DFT results

Within HSEsol, Ru2FeNiAl4 in P4mm is found to have a volume per atom of 12.6 A^3/atom.
PtZrVTe6 in Cm was studied in r2SCAN+rVV10, where its calculated energy band gap equals 0.00 eV.
Within vdW-DF2, Sr2N2S in C2/c is found to have a density of electronic states g(E) within roughly 0.4 eV on either side of the Fermi level of 0.611 states/eV per atom.
AgAuS in P1 (P1 configuration, 62% heteroatomic pairs) was studied in optB88-vdW (remark: doubtful: it includes the strain energy of another functional's geometry), where its energy difference ΔE with respect to the P21/m ordered configuration equals -19.44 meV per atom.
Within r2SCAN+D3(BJ), HfZr2S3Te3 in Cm (at 6 GPa) is found to have a distance from hafnium to the furthest atom in its first coordination sphere of 2.481 Å and a (V − V$_0$)/V$_0$ of -12.79 %.
NaCrHfTe$_4$ in Cm (collinear AFM, moments changing sign from one (001) plane to the next) was studied in HSE06, where its calculated energy band gap equals 0.62 eV.
Within rVV10, Sn4S7Te in P3m1 is found to have a formation enthalpy of -0.20 eV/atom.
ZnAuSb in P6$_3$mc ((0001) in-plane biaxial strain of -1.5%) was studied in PET-OMat-S (machine-learned potential), where its energy relative to the unstrained structure equals 4.882 meV per atom and its average in-plane stress (tensile positive) equals -2.149 GPa.
Within r²SCAN, BAl$_4$P$_4$As in I$\bar{4}$ is found to have a directionally averaged hole effective mass (harmonic mean) of 0.331 m_0, an arithmetic mean of the Voigt and Reuss shear moduli of 61.56 GPa, a VRH-averaged elastic modulus E of 152.8 GPa, an elastic stiffness coefficient c$_{11}$ of 166.9 GPa and an elastic stiffness coefficient c$_{12}$ of 56.84 GPa.
Within r²SCAN, Pd6CoIn2 in C2/m (on the lattice of Pd6AuIn2) is found to have a density of electronic states g(E) within roughly 0.2 eV on either side of the Fermi level of 0.449 states/eV per atom, a spin polarisation near the Fermi level of -13.76 % and a highest spin magnetic moment among all atomic sites of 2.124 μB.
Cu$_3$Se$_2$ in R32 ((0001) in-plane biaxial strain of +1.2%) was studied in PET-OMAD-S (machine-learned potential), where its volume per atom equals 16.3 A^3/atom. In experiments on unstrained Cu3Se2 (P-421m), the volume is 17.54 Å³/atom (diffraction).
Ta$_5$Al in C2/m was studied in r²SCAN, where its mean distance d$_{avg}$ of the 14 nearest atoms from the Ta site equals 3.042 Å.
C$_6$H$_9$InF$_3$NO in P2$_1$/c was studied in r2SCAN+D3(BJ), where its density equals 2.230 g/cm3, its average nearest-neighbor distance equals 1.262 Å, its cell parameter a equals 7.890 Å, its lattice parameter c equals 12.28 Å and its mean distance d$_{avg}$ of the 4 nearest atoms from the In site equals 2.083 Å.
TiFe$_6$Ge$_6$ in Immm was studied in r²SCAN, where its volume per atom equals 13.6 A^3/atom. Experiment gives TiFe6Ge6 (P6/mmm) a volume of 13.37 Å³/atom (diffraction).
Within HSE06+D3(BJ), C$_6$Cl$_2$P$_2$S$_4$ in P2$_1$/c is found to have an electron effective mass m* of 1.47 m_0.
vacancy-ordered double perovskite cesium tellurium bromide in Fm$\bar{3}$m was studied in HSE06, where its calculated energy band gap equals 2.82 eV. Measurements on it find an optical gap of 2.2 eV (optical).
YRu in Pm$\bar{3}$m (-0.75% [111] uniaxial strain) was studied in AM05, where its volume per atom equals 18.8 A^3/atom.
Within PBEsol, Pb$_2$MgS$_3$ in I4/mmm (cell parameters taken from Pb$_2$CdS$_3$) is found to have an electron effective mass m* of 0.19 m_0.
Mg2Ti4CN in P-3m1 (-3% uniaxial strain along [0001], other dimensions held) was studied in HSE06, where its calculated energy band gap equals 0.00 eV.
CrRu$_3$ in Pm$\bar{3}$m was studied in r²SCAN, where its elastic stiffness coefficient c$_{44}$ equals 229.9 GPa, its Poisson's ratio (Voigt–Reuss–Hill average) equals 0.272, its polycrystalline longitudinal elastic wave velocity v$_l$ equals 6.983 km/s, its v$_t$ (polycrystal) equals 3.907 km/s and its elastic Debye temperature θ$_D$ equals 548.9 K.
Within MACE-MPA-0 (machine-learned potential), In$_2$CO in R$\bar{3}$m is found to have an elastic stiffness coefficient c$_{44}$ of 17.79 GPa, a Poisson's ratio (Voigt–Reuss–Hill average) of 0.394, a polycrystalline longitudinal elastic wave velocity v$_l$ of 4.652 km/s, a v$_t$ (polycrystal) of 1.948 km/s and an elastic Debye temperature θ$_D$ of 263.4 K.
Within PBEsol, Mn$_3$NbZn$_8$ in P3m1 (pressure: 5 GPa) is found to have a density of electronic states g(E) within roughly 0.4 eV on either side of the Fermi level of 0.550 states/eV per atom, a spin polarisation near the Fermi level of -41.92 % and a highest spin magnetic moment among all atomic sites of 3.296 μB.
PtAg$_6$ in I4/mmm was studied in HSE06 (remark: doubtful: it includes the strain energy of another functional's geometry), where its formation enthalpy equals 0.01 eV/atom.
Sc$_5$BiSe$_4$ in Immm was studied in SevenNet-0 (machine-learned potential), where its incompressibility equals 75 GPa.
Fe$_2$Pt$_3$Ni$_2$ in I4mm was studied in PBEsol, where its density equals 15.07 g/cm3, its average nearest-neighbor distance equals 2.551 Å, its cell parameter a equals 2.673 Å, its lattice parameter c equals 25.12 Å and its mean distance d$_{avg}$ of the 12 nearest atoms from the Fe site equals 2.615 Å.
Within SevenNet-l3i5 (machine-learned potential), Au2AgSb in P4/mmm is found to have an elastic stiffness coefficient c$_{11}$ of 92.19 GPa, an elastic stiffness coefficient c$_{12}$ of 87.64 GPa, an elastic stiffness coefficient c$_{13}$ of 49.36 GPa, an elastic stiffness coefficient c$_{33}$ of 132.3 GPa and an elastic stiffness coefficient c$_{44}$ of -0.30 GPa.
FeRh2Ga3 in P4/mmm was studied in PET-OMat-S (machine-learned potential), where its incompressibility equals 177 GPa.
Within PBEsol, ordered KTaSe$_{1.5}$S$_{0.5}$ in P3m1 is found to have a volume per atom of 21.4 A^3/atom.
SrPd$_5$Ge$_2$ in Immm (pressure: 12 GPa) was studied in r²SCAN, where its cell parameter a equals 3.831 Å, its cell length b equals 7.070 Å, its lattice parameter c equals 9.722 Å, its density equals 9.649 g/cm3, its average nearest-neighbor distance equals 2.485 Å and its distance from palladium to the closest atom in its first coordination shell equals 2.394 Å.
GaPdMn2N in P4/mmm was studied in LDA (remark: not the ground state), where its volume per atom equals 11.6 A^3/atom.
CdMoF$_6$ in R$\bar{3}$ ((0001) in-plane biaxial strain of -0.8%) was studied in PBEsol, where its highest spin magnetic moment among all atomic sites equals 1.225 μB.
Nb$_4$CrCuB$_4$ in P4/m was studied in PET-OMat-S (machine-learned potential), where its volume per atom equals 11.6 A^3/atom.